Task: estimate the RPBE result for the (111) surface of TaWB2 (Amm2).
Answer: RPBE adsorption energy of O -1.017 eV

Task: estimate the HSE06 result for Sc11Ga20ReO48 (F222, orthorhombic).
Answer: calculated smallest direct gap 2.38 eV

Task: estimate the r²SCAN result for Ti2TaSe4 (C2/m, monoclinic).
Answer: K_0 80 GPa

Q: What does r²SCAN give for the La11LuY12O24(O2)12 (001) surface (Cm, monoclinic)?
A: The γ_surf is 0.91 J m-2.

Task: estimate the RPBE result for Ta3W4 (I4/mmm, tetragonal).
Answer: RPBE adsorption energy of H -0.79 eV and RPBE adsorption energy of H relative to that of OH 0.59 eV

Q: What does r2SCAN+D4 give for V2O5 (Pnma)?
A: The K_0 is 48 GPa.
Experimentally, V2O5 (Pmmn) has a bulk modulus of 50 GPa.

Task: estimate the a fit to the RPA's screening (on r2SCAN's bands) result for Cs2Sn2O3 (Pnma, orthorhombic).
Answer: screening parameter 1.17 Å⁻¹

Task: estimate the r2SCAN+rVV10 result for BaCaBi3 (Pnna, orthorhombic).
Answer: V/N 34.9 A^3/atom

Task: estimate the r²SCAN result for MgTi4N2 (Cmcm, orthorhombic).
Answer: V/N 13.0 A^3/atom

Task: estimate the r²SCAN result for Ti2TaWB4 (Pmm2, orthorhombic).
Answer: mean surface energy of the equilibrium morphology 3.462 J m-2, surface area fraction of the dominant form on the equilibrium crystal shape 37 %, flatness of the Wulff construction 1.02, equilibrium crystal shape (ECS) elongation 1.02, sphericity of the Wulff shape 0.95 and ΔE_f (5 nm particle) -0.582 eV atom⁻¹

Task: estimate the r2SCANh result for Bi8Cd16Sb7AsO48 (R3, rhombohedral).
Answer: ΔE_f -1.37 eV atom⁻¹

Task: estimate the the study of adsorption in HSE06+D4 (starting from r2SCAN+rVV10's structures) result for the CdAlSbTe (100) surface (Pmn2_1, orthorhombic) (slab: large).
Answer: H adsorption energy (HSE06+D4) 0.37 eV

Task: estimate the HSE06 result for Cu2CdSiTe2S2 (Fmm2, orthorhombic).
Answer: calculated smallest direct gap 1.26 eV and calculated E_g^SOC 1.14 eV

Q: What does r²SCAN give for MgGa2SiN4 (Pmn2_1, orthorhombic)?
A: The K_0 is 193 GPa.

Task: estimate the r2SCANh result for a neutral Se vacancy in CuZn2InSe4 (I-42m).
Answer: ΔM_tot per vacancy 0.00 Bohr magnetons

Task: estimate the r2SCAN+rVV10 result for Ge2Te3 (R-3m, rhombohedral).
Answer: K_0 34 GPa

Task: estimate the r²SCAN result for ScSi3 (Cmcm, orthorhombic).
Answer: shear modulus 74 GPa and modulus of elasticity in tension 176 GPa

Task: estimate the the study of a defect (r2SCAN, against HSE06's band edges) result for substitutional Fe on the Cu site in Cu2GeTeS2 (Imm2, orthorhombic).
Answer: defect formation energy at mid-gap under the most favorable growth conditions 0.74 eV

Q: What does HSE06 with spin-orbit coupling give for YAgTe2 (P-42_1m, tetragonal)?
A: The calculated E_gap is 1.39 eV.

Q: What does r²SCAN give for Sr2ZnP2 (Ibam, orthorhombic)?
A: The V/N is 25.1 A^3/atom.

Q: What does r2SCAN+rVV10 give for Gd7Ir2Te2 (Imm2) (remark: the magnetic order is undecided)?
A: The net magnetic moment μ is 0.00 μ_B/atom.

Q: What does r²SCAN give for GdAlO3 perovskite (Pnma)?
A: The calculated E_gap is 4.82 eV.
In experiments on it, the optical gap is 7.08 eV (host exciton energy).

Task: estimate the r²SCAN result for HfVO4 (C2/m, monoclinic).
Answer: K_0 151 GPa

Task: estimate the vdW-DF3-opt2 result for Sn3TeSe2 (P-3m1, trigonal).
Answer: V/N 28.7 A^3/atom